Simulation summary

Task: estimate the PBEsol result for orthorhombic Co5Al (space group Amm2) (ferromagnetic).
Answer: calculated E_gap 0.0 eV

Measurements on ZnGeP2 (I-42d) find a band gap of 2.0 eV (single crystal, absorption edge and electroreflectance).
Q: What does AM05 give for orthorhombic ZnGeP2 (space group Fdd2)?
A: The calculated E_gap is 1.1 eV.

Q: What does optB88-vdW give for Sc5BiSe4 (space group Immm)?
A: The calculated E_gap is 0.0 eV.

Q: What does HSE06 give for monoclinic Cr3Te2Se2 (space group C2/m) (AFM stacking of FM (010) layers)?
A: The calculated E_gap is 0.0 eV.

Task: estimate the r2SCAN result for cubic HfZrW4 (space group F-43m) (with the lattice vectors of HfZrCo4).
Answer: calculated E_gap 0.0 eV

Q: What does HSE06 give for trigonal Li2C2N2TeSe (space group P3m1)?
A: The calculated E_gap is 4.1 eV.

Task: estimate the HSE06 result for CoN2 (space group P21/c) (on the lattice of IrN2).
Answer: calculated E_gap 0.0 eV

Task: estimate the r2SCAN+rVV10 result for monoclinic NiNb2S4Se2 (space group C2/m).
Answer: calculated E_gap 0.0 eV

Task: estimate the HSE06 result for monoclinic In4PAsSb2 (space group C2).
Answer: calculated E_gap 0.5 eV

Task: estimate the B1WC result for hexagonal RbLiCrO4 (space group P6_3).
Answer: calculated E_gap 4.4 eV

Q: What does r2SCAN0 give for monoclinic SnSi4O9 (space group C2) (at a pressure of 6 GPa)?
A: The calculated E_gap is 5.2 eV.

Task: estimate the SOGGA result for monoclinic Pb4Zn2S3Se3 (space group C2/m) (remark: doubtful: the gap is so narrow that the bands may be crossed or inverted).
Answer: calculated E_gap 0.1 eV